Crystal, Symmetry, Case, measured, Functional, Remark, Result
tetragonal IrCo₄Si₁₀, "I4/mmm, no. 139", -, -, MACE-MPA-0 (machine-learned potential), -, lowest optical phonon at the zone centre (negative if imaginary) 78.49 cm⁻¹
MnBi₂Se₄, -, nanosheet, -, LDA, -, ionization potential 5.27 eV
ZrN, P63/mmc, -, "ZrN (NaCl type, Fm-3m): density 7.349 g/cm³ (X-ray density)", LDA, -, density 7.523 g/cm³; mean distance to the nearest neighbour 2.266 Å; lattice constant a 3.147 Å; lattice constant c 5.415 Å; mean distance from the Zr site to its 6 nearest neighbours 2.266 Å
rhombohedral HfSnO₄, "R3̄m, no. 166", -, -, PBE, -, energy of formation -2.43 eV per atom
w-AlN, -, -, "AlN (F-43m): highest zone-centre phonon 646 cm⁻¹ (film, infrared spectroscopic ellipsometry)", PBE, without LO-TO splitting, top optical phonon 711 cm⁻¹
EuGe2-type BaSi₂, -, -, "BaSi2 (orthorhombic, Pnma): highest zone-centre phonon 486 cm⁻¹ (film, Raman microscopy)", PET-MAD-S 1.6 (machine-learned potential), without LO-TO splitting, top optical phonon 415 cm⁻¹
rhombohedral Li₂NbOsO₆, "R3, no. 146", -1.6% biaxial strain parallel to (0001), -, PBE, doubtful, density of states within about 0.2 eV of the Fermi level 0.365 states/eV per atom
tetragonal Fe₂Pd₇Cu₁₉, "P4mm, no. 99", -, -, PBE, -, "calculated gap between filled and empty bands at the mesh's k-points, which can be wider than the band gap (0 if under 0.1 eV) 0.00 eV"
half-Heusler TiCoSb, -, -, -, PBE, -, bulk modulus 142 GPa
rhombohedral Ba₃NiRhO₆, "R3̄c, no. 167", -, -, PBE+U, -, volume 15.4 Å³ per atom
cubic HfW, "Pm3̄m, no. 221", -, -, PBEsol, -, density of states within about 0.2 eV of the Fermi level 1.523 states/eV per atom; mean Fermi velocity 5.152 10⁵ m/s; energy relative to the P4/mmm structure -161.0 meV/atom
orthorhombic TiTa₂NbRu₄, "Cmmm, no. 65", pressurized to 16 GPa, -, PET-OMAD-S (machine-learned potential), -, volume 14.3 Å³ per atom
rhombohedral InGa₃AlP₅, "R3m, no. 160", -, -, GFN1-xTB (tight binding), -, bulk modulus 71 GPa
tetragonal Ba₂SnTiO₆, "P4mm, no. 99", [001]–[100] shear strain: +4.5%, -, GLLB-SC, doubtful, hole mass (harmonic mean over directions) 1.380 m_e
tetragonal KAgIn₂Se₄, "I4̄, no. 82", pressurized to 4 GPa, -, HSEsol, "doubtful: the step to a band edge, which was taken from another method's bands, may not hold here", calculated band gap 0.34 eV
orthorhombic Mg₂Zn₂SeTe₃, "Fmm2, no. 42", -, -, MACE-MPA-0 (machine-learned potential), -, volume 30.3 Å³ per atom
tetragonal Pb₂SnTiO₆, "P4/mmm, no. 123", -, -, HSE06, -, calculated smallest direct gap 3.393 eV
orthorhombic BeBrCl, "Ima2, no. 46", [001] axis strained uniaxially by -2%, -, LDA, -, mean electron mass 0.33 electron masses
cubic MgZn₃S₄, "Pm3̄m, no. 221", pressurized to 7.5 GPa, -, PBEsol, -, volume 15.1 Å³ per atom
tetragonal NiCuAl₂, "P4/mmm, no. 123", +2.4% biaxial strain parallel to (001), -, PW91, -, volume 12.9 Å³ per atom
monoclinic CdHgCu₄Si₂Se₈, "Pm, no. 6", -, -, PBEsol, -, density 5.904 g/cm³; mean distance to the nearest neighbour 2.369 Å; lattice constant a 6.534 Å; lattice constant b 7.987 Å; lattice constant c 6.765 Å; β of the conventional cell 90.05 °
rhombohedral MgCdTe₂, "R3m, no. 160", +0.75% biaxial strain parallel to (0001), -, GLLB-SC, -, mean electron mass 0.14 electron masses
orthorhombic TaMoGeSi₃, "Amm2, no. 38", +0.75% biaxial strain parallel to (001), -, PBEsol, -, lattice constant a 4.637 Å; lattice constant b 4.641 Å; lattice constant c 8.028 Å; density 8.338 g/cm³; mean distance to the nearest neighbour 2.654 Å; shortest distance from Mo to its first shell of neighbours 2.664 Å
β-Si₃N₄, "P6₃/m, no. 176", +1.5% biaxial strain parallel to (0001), "unstrained Si3N4 (P63/m): volume 10.40 Å³/atom (295 K, diffraction)", PBE, -, volume 10.9 Å³ per atom